Calculated properties

According to r²SCAN+rVV10, the (20-1) surface of CuSbTe in C2/m has a surface energy of 0.32 J/m².
At the RPBE level, niobium indium carbide MAX phase(0001) (remark: on the Nb side of (0001), nearest to Nb) shows a barrier to splitting gaseous N2 in RPBE of 0.02 eV.
At the an optimally tuned hybrid with spin-orbit coupling level, ZnIn2Te4 in I-4 shows a calculated band gap of 1.64 eV. In the lab, ZnIn2Te4 (I-4) shows a band gap of 1.4 eV (indirect, photoconductivity).
At the r²SCAN+rVV10 level, orthorhombic Cs2 Hf1 O3(311) in Cmcm, #63 shows a surface energy of 0.62 J/m².
According to r2SCAN meta-GGA, Cu16Fe8SnSi7Se32 in C2 has an energy of formation of -0.37 eV per atom.
At the r²SCAN+rVV10 level, orthorhombic Ge1 Hf1 Te4 in Cmc21, #36 shows a volume of 29.7 Å³ per atom. In the lab, it shows a volume of 29.03 Å³/atom (290 K, diffraction).
According to r2SCAN meta-GGA, zinc-blende cobalt mononitride(111) (no spin) has a surface energy of 1.32 J/m².
According to r2SCAN meta-GGA, monoclinic Al2 La5(111) in C2/c, #15 has a work function of 2.67 eV.
At the r2SCAN meta-GGA level, rhombohedral Ho6 O12 W1 in R-3, #148 shows a shear modulus of 76 GPa and a Young's modulus of 198 GPa.
At the r²SCAN+rVV10 level, monoclinic potassium digermanate in Cc, #9 shows a calculated band gap of 3.68 eV.
According to r²SCAN+rVV10, hexagonal gallium monophosphide(10-10) has an ionization potential of 5.42 eV. Experiment gives GaP (F-43m) an ionisation energy of 5.86 eV.
According to r2SCAN meta-GGA, tetragonal Fe2 Ni1 P1 in I-4, #82 has a shear modulus of 73 GPa and a Young's modulus of 192 GPa.
According to r²SCAN+rVV10, monoclinic Bi4 K5(001) in C2/m, #12 has a surface energy of 0.31 J/m².
At the HSE06 hybrid DFT level, calcite-type indium(III) borate shows a volume of 10.5 Å³ per atom. As measured, InBO3 (R-3c) has a volume of 10.36 Å³/atom (296 K, diffraction).
At the r2SCAN meta-GGA level, triclinic Cu1 Dy1 O8 W2 in P-1, #2 shows a density of 7.79 g/cm³ and an energy above competing phases of 22 meV/atom.
According to r²SCAN+rVV10, monoclinic C3 Cr2 Hf2 in C2/m, #12 has a density of 10.08 g/cm³, an energy above competing phases of 64 meV/atom, a cohesive energy of 6.88 eV/atom and a states at Fermi level of 0.36 per eV per atom.